When Sr3SiO in Pnma is calculated with HSE06, the calculated energy gap is 0.70 eV. When it is measured, the optical gap is 0.84 eV (from a Tauc plot for a direct gap, at room temperature, by diffuse reflectance, on a pressed powder). When ScNa3Br6 in P-31c is calculated with r²SCAN, the incompressibility is 18 GPa. We ran vdW-DF3-opt2 on SiAsS in P-1 and found that its average volume per atom is 22.8 Å³ per atom. We ran r²SCAN on Co4NaAs12 in Im-3 and found that its formation enthalpy is -0.30 eV atom⁻¹. When the (010) surface plane of AlNaK2P2 in Ibam is calculated with r²SCAN, the IP is 1.88 eV. When BeCaAsF in P4/nmm is calculated with HSE06, the calculated energy gap is 1.81 eV. When NpSr3O6 in R-3 is calculated with r²SCAN, the incompressibility is 92 GPa. We ran r²SCAN on the (011) surface plane of AlTa3C in Cmcm and found that its surface energy σ is 2.77 J/m2. We ran HSE06 on CuBS2 in I-42d and found that its calculated energy gap is 2.74 eV. As measured, it has a band gap of 3.61 eV (powder, UV-Vis diffuse reflectance). When the (102) surface plane of SnMg2GeN4 in I-42m is calculated with r²SCAN, the IP is 5.28 eV. When D019 Ir3W is calculated with r2SCAN+rVV10, the formation enthalpy is -0.37 eV atom⁻¹. We ran r²SCAN on OsRuNiBa3O9 in P-3m1 and found that its average volume per atom is 13.5 Å³ per atom. We ran r2SCAN+rVV10 on InBiO4 in Cmmm and found that its average volume per atom is 13.3 Å³ per atom. We ran r²SCAN on Ba2ZnP2O8 in C2/m and found that its net magnetization is 0.00 μB/atom. We ran the RPA on a second structure type (on r2SCAN's orbitals) on GaZrLi in P4/nmm and found that its RPA energy difference (half-Heusler minus reference structure) is 309 meV atom⁻¹ and its absolute RPA energy difference from the half-Heusler structure is 309 meV atom⁻¹. We ran r²SCAN on MgSrO2 in Pnma and found that its incompressibility is 66 GPa. When Fe2TiSi in Fm-3m is calculated with a learned potential, harmonic, on a structure that the potential relaxed and DFT didn't, the lowest Γ-point optical phonon frequency from a machine-learned potential (negative if imaginary) is 308 1/cm, the ω_max(Γ) (MLIP, no LO-TO splitting) is 345 1/cm, the lowest phonon frequency at cell-doubling wavevectors from a machine-learning potential (negative if imaginary) is 196 1/cm, the most negative phonon frequency (MLIP, 0 if no imaginary modes) is 0 1/cm, the maximum phonon frequency (machine-learning potential) is 451 1/cm and the ⟨ωph⟩ (ML potential) is 288 1/cm. When BiSbTe in P3m1 is calculated with HSEsol, the calculated energy gap is 0.00 eV. When InPrTe2 in R-3m is calculated with r2SCAN+rVV10, the D_calc is 6.00 g/cc and the energy relative to the most stable decomposition products is 50 meV atom⁻¹. We ran r²SCAN on In2ZnGeN4 in I-42m and found that its formation enthalpy is -0.17 eV atom⁻¹. When CdAg2SiSe3S in Cm is calculated with r²SCAN, the net magnetization is 0.00 μB/atom. When Pb6S5 in C2/m is calculated with HSE06 with spin-orbit coupling, the calculated energy gap is 0.00 eV. We ran the RPA on a reaction (on r2SCAN's orbitals) on K2PtCl6-type potassium hexahydridosilicate (reaction: release_H2) and found that its energy required to liberate one H2 molecule at the RPA level is 0.43 eV per molecule. We ran r²SCAN on Cu2SrS2 in P-3m1 and found that its average volume per atom is 18.5 Å³ per atom.